At the DFT (r2SCAN) level, ordered Cs2PtSTe0.5Se0.5 (space group Cm) (4 GPa) shows a lowest zone-center optical phonon frequency (negative if imaginary) of 37.32 cm-1, a mean electronic dielectric constant ε_∞ of 5.973 and a direction-averaged n(0) of 2.444.

At the SevenNet-l3i5 (machine-learned potential) level, Sc3TiBi2P2 (space group P3m1) shows a K_0 of 80 GPa.

At the DFT (PBEsol) level, ScB3N4 (space group P-43m) shows a Voigt–Reuss–Hill shear modulus of 70.60 GPa, an E_VRH of 194.9 GPa, a C11 of 400.3 GPa, a C12 of 207.3 GPa and a C44 of 57.17 GPa.

According to SCAN, TaRu2Ti (space group Fm-3m) has a N(E) within ~0.2 eV of E_F of 0.941 states/eV per atom and a Fermi-surface average of v_F of 3.165 10⁵ m/s.

According to DFT (PBEsol), BaCa2Br6 (space group P-31m) (+2.4% axial strain in the [0001] direction) has a lowest zone-center optical phonon frequency (negative if imaginary) of 23.72 cm-1.

According to AM05, InB3Sb2As2 (space group Amm2) has a calculated E_g of 0.00 eV.

At the DFT (PBEsol) level, D022 VNi3 shows an electrical resistivity at 300 K of 13.9 μΩ·cm.

At the DFT (r2SCAN) level, K3AuC4N4 (space group R3c) shows a D_calc of 2.882 g/cm³, a nearest-neighbor distance averaged over all atoms of 1.650 Å, a lattice parameter a of 9.893 Å and a mean bond length between the Au site and its 4 nearest neighbours of 2.106 Å.

According to PET-OMAD-S (machine-learned potential), Sr2MgLi (space group P4mm) has a Voigt–Reuss–Hill shear modulus of 10.13 GPa, an E_VRH of 24.71 GPa, a C11 of 26.76 GPa, a C12 of 7.24 GPa, a C13 of 9.79 GPa and a C33 of 25.11 GPa.

At the DFT (PBEsol) level, CaCo2GeP (space group I4mm) (on the lattice of SrCo2GeP) shows a phonon-limited basal-plane resistivity at 300 K of 33.57 μΩ·cm, a phonon contribution to the c-axis resistivity at 300 K of 29.70 μΩ·cm, a dimensionless electron–phonon coupling λ_el-ph of 0.396 and an electron mean free path λ (300 K) of 5.292 nm.

At the DFT (PBEsol) level, BeZn3Se2Te2 (space group Pmm2) shows a static dielectric constant of 10.5.

According to HISS, HgO (space group I4/m) (on the lattice of CdO) has a calculated E_g^dir of 3.289 eV.

According to DFT (r2SCAN), CrGe (space group P213) has a N(E) within ~0.2 eV of E_F of 0.536 states/eV per atom, a spin polarization P close to the Fermi level of -36.64 % and a largest local magnetic moment (spin contribution) of 2.033 μB.

At the r2SCAN+rVV10 level, CeNI (space group P4/nmm) shows a calculated E_g of 1.37 eV.

According to DFT (r2SCAN), Mg2SO (space group Cmmm) (+3.6% shear strain between [010] and [100]) has a strain energy E_s of 1.085 meV atom⁻¹ and a shear component of the stress tensor of 0.560 GPa.

At the DFT (PBEsol) level, ScLaPt2Al2 (space group P-3m1) (4 GPa) (remark: without LO-TO splitting) shows a highest optical phonon frequency at Γ of 345 cm-1.

At the mBEEF level, K2SnHfTe2Se2 (space group P2/m) shows a cell volume per atom of 31.7 A^3/atom.

At the HSE06+D3 level, InBrCl2 (space group P1) shows a calculated E_g of 4.40 eV.

According to hybrid DFT (HSE06), ordered InAs0.2Sb0.8 (space group R3m) has a cell volume per atom of 33.8 A^3/atom.

According to hybrid DFT (HSE06), Ta3Si4 (space group I4/mmm) has a calculated E_g of 0.00 eV.

According to PET-OMAD-S (machine-learned potential), ZrNbAs (space group I4/mmm) ((001) biaxial strain, ε = +0.8%) (remark: without LO-TO splitting) has a highest optical phonon frequency at Γ of 246 cm-1.

At the PET-OMat-S (machine-learned potential) level, BaFe2PAs (space group I4mm) (+1.5% strain along [100], no Poisson relaxation) (remark: without LO-TO splitting) shows a highest optical phonon frequency at Γ of 395 cm-1.

According to MS1, ordered Mg0.5Zn0.5S (space group P3m1) (+2% axial strain in the [1-100] direction) has a cell volume per atom of 21.5 A^3/atom.

As measured, unstrained Nb3Ge (Pm-3n) has a volume of 17.25 Å³/atom (diffraction). According to DFT (r2SCAN), A15 Nb3Ge (-1.5% axial strain in the [001] direction) has a cell volume per atom of 17.0 A^3/atom.

According to DFT (PBEsol), Cs2CaMgBi2 (space group P-4m2) has a cell volume per atom of 40.3 A^3/atom.

According to DFT (PBEsol), In6PAs3Sb2 (space group P-4m2) has a lowest zone-center optical phonon frequency (negative if imaginary) of 32.32 cm-1, a direction-averaged lattice contribution to the thermal conductivity at 300 K of 9.777 W m⁻¹ K⁻¹, a basal-plane (⊥ c) lattice thermal conductivity at T = 300 K of 10.90 W m⁻¹ K⁻¹, a lattice thermal conductivity parallel to c (300 K) of 7.529 W m⁻¹ K⁻¹ and a Tr(κ_L)/3 at 300 K with zero isotopic mass variance of 9.806 W m⁻¹ K⁻¹.

At the DFT (LDA) level, ScAsO3 (space group R3m) shows a C13 of 61.75 GPa, a C33 of 98.84 GPa, a C44 of 25.21 GPa, a Poisson's ratio ν_H in the Hill approximation of 0.349, a longitudinal wave speed c_L in a polycrystal of 5.943 km/s and a speed of sound (shear waves, polycrystal) of 2.865 km/s.

At the HSE12 level, Rb2HgF5 (space group P4/mmm) shows a cell volume per atom of 21.6 A^3/atom.

At the DFT (PBEsol) level, Zn6S5Se (space group C222) shows a lowest zone-center optical phonon frequency (negative if imaginary) of 76.28 cm-1, a direction-averaged lattice contribution to the thermal conductivity at 300 K of 21.66 W m⁻¹ K⁻¹ and a Tr(κ_L)/3 at 300 K with zero isotopic mass variance of 23.14 W m⁻¹ K⁻¹.

At the PET-OMat-S (machine-learned potential) level, Hf2W (space group C2/m) shows a cell volume per atom of 20.0 A^3/atom.

At the DFT (r2SCAN) level, NbNi2 (space group Cmcm) ((001) biaxial strain, ε = +0.8%) shows a lowest zone-center optical phonon frequency (negative if imaginary) of 76.46 cm-1.

At the PET-MAD-S 1.6 (machine-learned potential) level, Hf2ZrN2 (space group R3m) shows a Voigt–Reuss–Hill shear modulus of 81.22 GPa, an E_VRH of 211.3 GPa, a C11 of 340.1 GPa, a C12 of 79.47 GPa, a C13 of 97.85 GPa and a C33 of 364.8 GPa.